1. Sc2FeAg(110) surface (P4/mmm), 4.4 Å film: HSE06 (remark: doubtful) theoretical bandgap energy 0.00 eV
2. CaAu2GaAl(100) surface (P4/nmm), 6.5 Å film: optPBE-vdW theoretical bandgap energy 0.00 eV
3. PdPtSi4 (Fdd2): HISS theoretical bandgap energy 0.00 eV
4. Hf2PtGe2 (C2/m): HSE06 theoretical bandgap energy 0.00 eV
5. LaRhNiSi2 (P4/nmm): HSE12s theoretical bandgap energy 0.00 eV
6. KPbBi(11-20) surface (P63mc), 9.3 Å film: HSE03 theoretical bandgap energy 0.00 eV
7. Ti2Pt (I4/mmm): PBEsol theoretical bandgap energy 0.00 eV
8. Cd3HgSe4(010) surface (Pmn21), 14.9 Å film: HISS theoretical bandgap energy 1.88 eV
9. Ta2Te3 (C2/m): HISS theoretical bandgap energy 0.00 eV
10. Ga3S4 (C2/m): rev-vdW-DF2 theoretical bandgap energy 0.00 eV
11. Ca3STe2 (P63/mmc): HSE06 theoretical bandgap energy 2.39 eV
12. ScBi2SbTe6 (Pm), free-standing 2D crystal, 1 layer: HISS theoretical bandgap energy 1.45 eV
13. Mg4Hf3ZrRh4Ga4 (P-43m): HSE06 theoretical bandgap energy 0.00 eV
14. Y2Cu3AlGa (Cm): HSE06 theoretical bandgap energy 0.00 eV
15. Ag3Cu2(10-11) surface (R-3m), 12.0 Å film: r2SCAN theoretical bandgap energy 0.00 eV
16. BaPdAg2In4(10-10) surface (R-3m), 6.7 Å film: PBEsol theoretical bandgap energy 0.00 eV
17. Li2CO3 (P63/mmc): GW (G0W0 from HSE06) theoretical bandgap energy 7.05 eV; vs observed: Li2CO3 (C2/c): optical gap 7.5 eV (roughly, between 7.1 and 7.6 eV by the onset's assumed shape, at 295 K, by reflection electron energy loss spectroscopy)
18. TaV5C4 (C2/m), (100) surface, 6.1 Å film: r2SCAN+SOC theoretical bandgap energy 0.00 eV
19. Al2InGaTe2Se2 (Pm): HSE06+D3 theoretical bandgap energy 1.45 eV
20. ScRuPtSn (I-4m2): HISS theoretical bandgap energy 0.00 eV
21. Zn2TaN3(100) surface (Cmc21), 4.9 Å film: PBEsol theoretical bandgap energy 1.92 eV; vs observed: Zn2TaN3 (alloy, P63mc): band gap 2.4 eV (film, UV-Vis absorption)
22. Sb2AsS2 (C2/m), free-standing 2D crystal, 3 layers: HSE06+D3 theoretical bandgap energy 1.08 eV
23. CaLa5 (P4/mmm): HSE06 theoretical bandgap energy 0.00 eV
24. NdCuGa3 (I4mm): PBEsol theoretical bandgap energy 0.00 eV
25. MoMnFeGa (F-43m): HSE06 theoretical bandgap energy 0.00 eV
26. La3RhAl3Ge2 (P-62m), (10-10) surface, 18.7 Å film: r2SCAN theoretical bandgap energy 0.00 eV
27. MnFe4PtNi4 (P4mm): PBEsol theoretical bandgap energy 0.00 eV
28. Sc2GaAl2N5 (F222): revM06 theoretical bandgap energy 4.94 eV
29. RhNi4Al5 (P4/mmm), (110) surface, 8.2 Å film: vdW-DF3-opt2 theoretical bandgap energy 0.00 eV
30. CaLa2Pd, (100) film, about 11 Å thick (on the ordered crystal's own axes): HSE06 theoretical bandgap energy 0.00 eV
31. Bi2SnO5 (Cmc21): HSE06 theoretical bandgap energy 3.04 eV
32. Ti5Te4(101) surface (I4/m), 10.3 Å film: vdW-DF3-opt1 theoretical bandgap energy 0.00 eV